{"formula": "Ti3SrBa2O9", "sg": "#156", "case": "+1.5% biaxial strain in the (001) plane", "xc": "DFT-PBE", "remark": "doubtful: the cells may differ in a second way, such as a distortion that only some of them made, so their differences needn't come from the stated change", "volume per atom [Å3/atom]": 13.5}
{"formula": "Al3PAs2", "sg": "#156", "case": "+4.5% shear strain between [11-20] and [0001]", "xc": "GLLB-SC", "direction-averaged hole mass mh (harmonic mean) [m_0]": 0.329}
{"formula": "ZnCdSe2", "sg": "#115", "xc": "PBE0@PBE", "theoretical lowest direct bandgap [eV]": 2.459, "expt.": "ZnCdSe2 (alloy, F-43m): band gap 2.1 eV (experimental value quoted from Adachi's 2009 compilation)"}
{"formula": "Mo7WN8", "sg": "#10", "case": "+0.5% biaxial strain in the (100) plane", "xc": "DFT-PBE", "longest Mo bond length in the first coordination shell [angstrom]": 2.200, "out-of-plane strain normal to (100) [%]": -0.359}
{"formula": "PdPt4", "sg": "#12", "case": "+0.5% biaxial strain in the (001) plane", "xc": "MACE-MPA-0 (machine-learned potential)", "volume per atom [Å3/atom]": 15.7}
{"formula": "Co3Pd", "sg": "#47", "xc": "EAM (force field)", "remark": "without LO-TO splitting", "highest phonon wavenumber at q = 0 (without LO–TO splitting) [cm⁻¹]": 284}
{"formula": "Ca3F2Br4", "sg": "#139", "xc": "DFT-PBE", "direction-averaged hole mass mh (harmonic mean) [m_0]": 2.009}
{"formula": "Fe2SrSi2O8", "sg": "#147", "xc": "DFT-r2SCAN", "magnetic moment per atom [Bohr magnetons per atom]": 0.00}
{"formula": "AlGaB2N4", "sg": "#156", "xc": "PET-OMat-S (machine-learned potential)", "E_f [eV/atom]": -0.73}
{"formula": "R8 Si", "case": "+2% biaxial strain in the (0001) plane", "xc": "SCC-DFTB (tight binding)", "strain energy [meV/atom]": 9.178, "average in-plane stress (tensile positive) [GPa]": 3.957}
{"formula": "Zn4Te2SSe", "sg": "#38", "case": "at 6 GPa", "xc": "PBE+D3", "direction-averaged hole mass mh (harmonic mean) [m_0]": 0.234}
{"formula": "RuNiCoSi6", "sg": "#44", "xc": "DFT-PBEsol", "volume per atom [Å3/atom]": 13.4}
{"formula": "Hg2LaMg", "sg": "#225", "xc": "PET-OMat-S (machine-learned potential)", "volume per atom [Å3/atom]": 25.7}
{"formula": "hexagonal BN", "xc": "DFT (LDA)", "remark": "doubtful", "direction-averaged hole mass mh (harmonic mean) [m_0]": 0.907}
{"formula": "PtNi5Ge2Si4", "sg": "Pm", "case": "-1.5% biaxial strain in the (010) plane", "xc": "DFT-PBEsol", "DOS near EF (about ±0.4 eV) [states/eV per atom]": 0.279, "average in-plane stress (tensile positive) [GPa]": -3.474}
{"formula": "Al4In2AsPSb4", "sg": "#156", "case": "+3.38% shear strain between [1-100] and [11-20]", "xc": "DFT-PBE", "mean nearest-neighbor separation [angstrom]": 2.608, "smallest first-neighbour distance of arsenic [angstrom]": 2.580, "longest As bond length in the first coordination shell [angstrom]": 2.675}